{"formula": "Pt₃SSe₅", "sg": "P3m1", "xc": "rev-vdW-DF2", "cell volume per atom [Å^3/atom]": 20}
{"formula": "sodium niobate", "sg": "Pm", "xc": "SevenNet-0 (machine-learned potential)", "remark": "doubtful", "cell volume per atom [Å^3/atom]": 13, "expt.": "NaNbO3 (Pbcm): volume 11.88 Å³/atom (diffraction)"}
{"formula": "Cd3Zn3STe5", "sg": "Cm", "case": "-0.5% biaxial strain in the (001) plane", "xc": "PET-OMAD-S (machine-learned potential)", "cell volume per atom [Å^3/atom]": 29}
{"formula": "CoF3", "sg": "Pm-3m", "xc": "MACE-MPA-0 (machine-learned potential)", "cell volume per atom [Å^3/atom]": 14, "expt.": "CoF3 (R-3c): volume 12.09 Å³/atom (diffraction)"}
{"formula": "Sn₅SSe₄", "sg": "R3̄m", "xc": "PBE", "cell volume per atom [Å^3/atom]": 28}
{"formula": "GaInSeTe", "sg": "P3m1", "xc": "PBE+D3(BJ)", "cell volume per atom [Å^3/atom]": 30}
{"formula": "PbSn₃O₄", "sg": "Cm", "xc": "rev-vdW-DF2", "cell volume per atom [Å^3/atom]": 18}
{"formula": "CdI2-type iron(II) iodide", "case": "+2% strain applied along the [112̄0] axis", "xc": "r2SCAN+rVV10", "cell volume per atom [Å^3/atom]": 31}